{"formula": "PbSnBi2", "sg": "Fm-3m", "xc": "MACE-MPA-0 (machine-learned potential)", "formation energy [eV per atom]": 0.08}
{"formula": "Fe6CoPt2Ni", "sg": "P4mm", "case": "under 2.5 GPa", "xc": "TM", "net magnetic moment [μB per atom]": 1.99}
{"formula": "NbCu3", "sg": "Pm-3m", "xc": "hybrid DFT (HSE06)", "density of states within about 0.2 eV of the Fermi level [states/eV per atom]": 0.444, "spin polarisation near the Fermi level [%]": -48.11}
{"formula": "Ba2FeNbO6", "sg": "Fm-3m", "xc": "DFT (r2SCAN)", "remark": "doubtful", "hole mass (harmonic mean over directions) [m_e]": 0.699}
{"formula": "EuNi4Sb2", "sg": "R-3m", "xc": "hybrid DFT (HSE06)", "calculated band gap [eV]": 0.00}
{"formula": "Mg5Zn3", "sg": "Cmmm", "xc": "PET-MAD-S 1.6 (machine-learned potential)", "lowest optical phonon at the zone centre (negative if imaginary) [cm⁻¹]": 44.44}
{"formula": "Rb2ZnSnTe4", "sg": "I-42m", "case": "-1.5% strain along [001], no Poisson relaxation", "xc": "hybrid DFT (HSE06)", "mean distance to the nearest neighbour [Å]": 2.938, "shortest distance from Sn to its first shell of neighbours [Å]": 2.760, "longest distance from Sn to its first shell of neighbours [Å]": 2.760}
{"formula": "Sb4S2SeTe3", "sg": "Imm2", "xc": "MACE-MPA-0 (machine-learned potential)", "remark": "without LO-TO splitting", "highest zone-center phonon frequency [cm⁻¹]": 214}
{"formula": "ScCsSe2O8", "sg": "P-3m1", "xc": "DFT (r2SCAN)", "volume [Å³ per atom]": 18.9}
{"formula": "Hf3VNi4", "sg": "P4/mmm", "xc": "DFT (PBEsol)", "net magnetic moment [μB per atom]": 0.21}
{"formula": "K3MoSe4", "sg": "I-43m", "xc": "DFT (PBEsol)", "formation energy [eV per atom]": -0.82}
{"formula": "Sr3CaZn4O8", "sg": "Pm", "xc": "hybrid DFT (HSE06)", "calculated smallest direct gap [eV]": 3.835}
{"formula": "AlN", "sg": "F-43m", "case": "under +4.5% shear between [110] and [001]", "xc": "r2SCAN+D3(BJ)", "energy relative to the unstrained cell [meV/atom]": 12.94, "shear stress [GPa]": 8.885}
{"formula": "Cs2CdSnTeSe3", "sg": "P21", "xc": "DFT (PBEsol)", "mean electron effective mass [electron masses]": 0.75}
{"formula": "Hg2SnGeSb3P", "sg": "P1", "xc": "DFT (PBEsol)", "density of states within about 0.2 eV of the Fermi level [states/eV per atom]": 0.056}
{"formula": "α-SrSi2", "xc": "WC", "volume [Å³ per atom]": 23.1, "lab value": "volume 23.04 Å³/atom (diffraction)"}